Calculated properties

Mg2NF (space group I4_1/amd) was studied in PET-OMat-S+D3(BJ) (machine-learned potential), where its orientation-averaged phonon thermal conductivity at 300 K equals 13.64 W/m-K, its κ_ph(300 K) perpendicular to the c axis equals 15.37 W/m-K, its c-axis lattice thermal conductivity at 300 K equals 10.17 W/m-K and its directionally averaged lattice thermal conductivity at 300 K without isotope scattering equals 13.90 W/m-K.
Within vdW-DF2, Cs2TiF6 (space group Fm-3m) is found to have a ΔE_f of -3.5 eV per atom.
Rh2Co3Ni (space group C2/m) was studied in AM05 (remark: doubtful: it includes the strain energy of another functional's geometry), where its ΔE_f equals 0.1 eV per atom.
Within HSE06, Al4NSb3 (space group I-42m) (+3% axial strain in the [110] direction) is found to have a calculated min. direct gap of 0.821 eV, a strain energy of 6.458 meV atom⁻¹ and a tension-positive uniaxial stress of 2.973 GPa.
Ag2ZnGa2 (space group P-3m1) was studied in HSE06, where its lowest optical-branch frequency at the BZ center (negative for an imaginary mode) equals 43.54 cm⁻¹.
Within rVV10, CdAt2 (space group P4_2/nmc) is found to have a cell volume per atom of 44 Å³/atom.
Within SevenNet-l3i5 (machine-learned potential), BaMgSe2 (space group Cmcm) (remark: without LO-TO splitting) is found to have a top zone-centre optical mode of 295 cm⁻¹.
Within B1WC, ordered GaP0.4As0.6 (space group I-4m2) is found to have a calculated band gap of 1.8 eV. In the lab, GaP0.4As0.6 (alloy, F-43m) shows a band gap of 1.91 eV (300 K).
Li2SrSnTe2Se2 (space group Fmm2) was studied in HSE06, where its calculated band gap equals 1.9 eV.
Within PBEsol, VHfCN (space group P4/nmm) is found to have a DOS within ~0.2 eV of E_F of 0.437 states/eV per atom, a G_VRH of 170.9 GPa, a Hill Young's modulus E_H of 423.5 GPa, a C11 of 558.4 GPa, a C12 of 210.8 GPa and a C13 of 131.6 GPa.
Within PET-OMat-S (machine-learned potential), Li2ReBr4Cl2 (space group P-1) (remark: not the ground state; doubtful: it includes the strain energy of another functional's geometry) is found to have an enthalpy of mixing ΔH_mix from the R-3 end members Li2ReCl6 and Li2ReBr6 of 0.608 meV atom⁻¹.
Within HSEsol, LuGeBi (space group Cmcm) is found to have a cell volume per atom of 24 Å³/atom.
Within GAM, LaIrAu (space group P-6m2) (remark: doubtful: it relaxed to a cell whose proportions differ from the given one's by over 8%) is found to have a ΔE_f of -0.2 eV per atom.
Within PBEsol, LiVOsPb (space group F-43m) is found to have a ν (Hill average) of 0.418, an isotropic aggregate V_P of 4.010 km s⁻¹, a speed of sound (shear waves, polycrystal) of 1.505 km s⁻¹ and a Debye temperature derived from elastic moduli of 204.9 K.
Pb3Hf2TiO9 (space group P3m1) was studied in HSE06, where its unit-cell parameter a equals 5.755 angstrom, its unit cell dimension c equals 7.159 angstrom, its ρ equals 9.466 g/cm^3 and its average nearest-neighbour interatomic distance equals 2.068 angstrom.
Na2MnSnS4 (space group I-4) was studied in r2SCAN, where its electron band mass equals 0.58 mₑ.
Ta2Nb4Mo5W (space group I4/mmm) was studied in PBEsol, where its cell volume per atom equals 16 Å³/atom.
ZrSiC2 (space group P3m1) was studied in GLLB-SC (remark: doubtful), where its electron band mass equals 0.32 mₑ.
TiNbPtAl5 (space group Pmm2) was studied in HISS, where its calculated band gap equals 0.0 eV.
YZrPb (space group P4/nmm) was studied in HSE06 (remark: without LO-TO splitting), where its top zone-centre optical mode equals 218 cm⁻¹.
Within HSE06, ordered Ge0.4375Si0.5625 (space group R3m) is found to have a calculated min. direct gap of 1.435 eV.
Within r2SCAN, Nb4B2SnP (space group P-6m2) is found to have a phonon resistivity ρ_ph perpendicular to c at T = 300 K of 25.18 micro-ohm cm, a phonon-induced electrical resistivity in the c direction at 300 K of 26.27 micro-ohm cm, an electron-phonon coupling constant λ of 0.287 and an electron MFP at 300 K of 8.056 nm.
ordered SrS0.5Se0.5 (space group R-3m) was studied in PBEsol, where its calculated min. direct gap equals 2.624 eV.
Within PBEsol, La2Rh4Zn5In (space group Cmmm) is found to have a speed of sound (shear waves, polycrystal) of 2.122 km s⁻¹ and a Debye temperature derived from elastic moduli of 272.5 K.